We ran DFT-HSE06 on a slab cut parallel to the (010) plane of AgPd5 (t ≈ 12 Å, outermost Pd atoms replaced with Au) and found that its calculated Eg is 0.00 eV.
We ran DFT-HSE06 on the (110) face of tetragonal CrGeO4 (I41md, tetragonal) (d_slab = 8.8 Å) (remark: doubtful) and found that its calculated Eg is 0.52 eV.
When the (001) face of monoclinic dibarium trisilicate (P21/c, monoclinic) (d_slab = 13.9 Å) is calculated with DFT-HSE06, the calculated Eg is 2.46 eV.
We ran MS1 on monoclinic Hg3Zn2SeTe4 (C2, monoclinic) and found that its calculated Eg is 0.00 eV.
When the (110) face of tetragonal Zr3Te (P4/mmm, tetragonal) (d_slab = 7.8 Å) is calculated with HISS, the calculated Eg is 0.00 eV.
When MgY2Au (P4/mmm) is calculated with DFT-PBEsol, the calculated Eg is 0.00 eV.
We ran r2SCAN+D3(BJ) on the (100) surface of CaMgCu (P4/nmm) (4.2 Å film) and found that its calculated Eg is 0.00 eV.
We ran DFT-r2SCAN on orthorhombic Co4Mg2AsP3 (Amm2, orthorhombic) and found that its calculated Eg is 0.00 eV.
We ran DFT-HSE06 on orthorhombic zinc diphosphide (Pna21, orthorhombic) and found that its calculated Eg is 2.20 eV. As measured, ZnP2 (P41212) has a band gap of 2.14 eV (300 K, indirect absorption edge).
When cubic AuPdLaCa (F-43m, cubic) is calculated with DFT-PBEsol, the calculated Eg is 0.00 eV.
We ran DFT (LDA) on the (10-10) face of hexagonal Ru2Cr (P63/mmc, hexagonal) (d_slab = 7.1 Å) and found that its calculated Eg is 0.00 eV.
When the (10-11) face of hexagonal zinc metatitanate (d_slab = 8.4 Å) is calculated with DFT-HSE06, the calculated Eg is 4.58 eV. Experimentally, bulk ZnTiO3 (R-3) has a band gap of 3.1 eV.